DFT results

1. Ga₂In₂S₃Se (No. 6): PET-MAD-S 1.6 (machine-learned potential) shear modulus (Hill average) 21.10 GPa, Young's modulus (Hill average) 50.55 GPa, Poisson's ratio (Hill average) 0.198, longitudinal speed of sound in a polycrystal 3.442 km/s, transverse speed of sound in a polycrystal 2.112 km/s, elastic Debye temperature 241.0 K
2. NbBiBa₂O₆ (No. 38): r2SCAN volume 16.9 Å³ per atom
3. CoYAs (No. 194): PBE formation energy -0.87 eV per atom
4. Ge3Si7 (Cm), -1% biaxial strain in the (100) plane: PBE volume 21.1 Å³ per atom
5. Ru4HfTaSi4 (P4/mmm), on the lattice of Ru4HfZrSi4: r2SCAN mean distance to the nearest neighbour 2.479 Å, mean distance from the Ta site to its 18 nearest neighbours 3.127 Å
6. TiSnPb₂O₆ (No. 38): SevenNet-0 (machine-learned potential) (remark: without LO-TO splitting) highest zone-center phonon frequency 669 cm⁻¹
7. CoFe₂V (No. 123), +0.75% uniaxial strain parallel to [100]: MACE-MPA-0 (machine-learned potential) volume 11.9 Å³ per atom
8. BiVS4 (P-6m2), +2.4% uniaxial strain along [11-20]: LDA density of states within about 0.2 eV of the Fermi level 0.860 states/eV per atom, spin polarisation near the Fermi level -24.83 %, largest spin moment on one atom 0.507 μB
9. lithium antimonate (No. 148), biaxially strained by -3% in the (112̄0) plane: SCAN volume 10.7 Å³ per atom [observed: unstrained LiSbO3 (Pnna): volume = 10.78 Å³/atom (diffraction)]
10. ordered TiGa₀.₅Al₀.₅ (No. 65), +1.5% uniaxial strain parallel to [010]: r2SCAN density of states within about 0.2 eV of the Fermi level 0.727 states/eV per atom, mean Fermi velocity 3.702 10⁵ m/s, energy relative to the unstrained cell 1.351 meV/atom, uniaxial stress, positive in tension 2.176 GPa
11. VTa₃Ti₄C₈ (No. 12), +1.2% uniaxial strain parallel to [001]: PBE (remark: doubtful: the average over energy may be far from the value at the Fermi level itself, and can even change the other way) density of states within about 0.4 eV of the Fermi level 0.353 states/eV per atom
12. orthorhombic tungsten diphosphide, biaxially strained by +1.2% in the (001) plane: PBE lattice constant a 3.227 Å, lattice constant b 11.35 Å, lattice constant c 4.962 Å, density 8.986 g/cm³, mean distance to the nearest neighbour 2.287 Å, shortest distance from W to its first shell of neighbours 2.511 Å [observed: WP2 (Cmc21): a = 3.168, b = 11.165, c = 4.975 Å (295 K, X-ray diffraction, on the paper's own axes); unstrained WP2 (MoP2 type, Cmc21): density = 9.17 g/cm³]
13. SnZrS₂Se₂, 2D sheet: RPBE (remark: doubtful) density of states within about 0.2 eV of the Fermi level 0.128 states/eV per atom
14. AlB2-type magnesium diboride (No. 191), 3 GPa: PBE theoretical band gap 0.00 eV [observed: MgB2 (P6/mmm) at ambient pressure: band gap = 0 eV (a metal, no gap)]
15. fluorite-type nickel disilicide, -1.2% uniaxial strain parallel to [001]: RPBE density of states within about 0.2 eV of the Fermi level 0.306 states/eV per atom, mean Fermi velocity 6.836 10⁵ m/s, energy relative to the unstrained cell 0.470 meV/atom, uniaxial stress, positive in tension -0.835 GPa
16. ordered Si₀.₂₅Ge₀.₇₅O₂ (No. 71), biaxially strained by -3% in the (001) plane: PBEsol lattice constant a 5.504 Å, lattice constant b 5.982 Å, lattice constant c 6.249 Å, density 6.036 g/cm³, mean distance to the nearest neighbour 1.791 Å, shortest distance from O to its first shell of neighbours 1.773 Å